Simulation summary

## RuNi2Si6 in Immm, (110) surface, 12.7 Å film
RPBE results
remark: doubtful: it includes the strain energy of another functional's geometry
E_surf: 1.07 J m⁻²

## rhombohedral GeSb2STe3 in R3m, #160, two-dimensional structure, 1L
DFT (LDA) results
remark: doubtful
CBM depth below vacuum: 4.50 eV

## Sb2S3 in C2/m
MACE-MPA-0+D3(BJ) (machine-learned potential) results
volume per atom: 24.4 Å3/atom
measured: Sb2S3 (Pnma): volume = 24.37 Å³/atom (diffraction)

## orthorhombic W2MoSi6 in Fmmm, #69, (100) facet, 9.1 Å thick layer
DFT-PBE results
E_surf: 2.23 J m⁻²

## rhombohedral NaLiNb2O6 in R3, #146
PET-OMat-S (machine-learned potential) results
Debye temperature from elastic constants: 410.9 K

## TiN in P63/mmc, neutral Ti vacancy, 36-atom cell
DFT-PBEsol results
electronic DOS in a window of about ±0.4 eV centered on the Fermi energy: 0.354 states/eV per atom

## rhombohedral ordered PbS0.5Se0.5 in R-3m, #166, (11-20) facet, 8.5 Å thick layer
hybrid DFT (HSE06) results
E_vac − E_VBM: 5.02 eV

## ZnSnCTe in R3m, (11-20) surface, 3.8 Å film
DFT-PBEsol results
CBM depth below vacuum: 3.79 eV

## body-centered tetragonal In, (001) facet, 9.1 Å thick layer
DFT (r2SCAN) results
remark: doubtful: the k-mesh, or the interpolation on it, may be too coarse
electronic DOS in a window of about ±0.2 eV centered on the Fermi energy: 0.493 states/eV per atom

## trigonal Hf2ZrC3 in P-3m1, #164, (10-10) facet, 5.7 Å thick layer
DFT-PBEsol results
work function Φ: 4.10 eV

## orthorhombic In4AsSbP2 in Amm2, #38
PET-OMat-S+D3(BJ) (machine-learned potential) results
compression modulus: 53 GPa

## AlN, sheet
LAK results
CBM depth below vacuum: 2.31 eV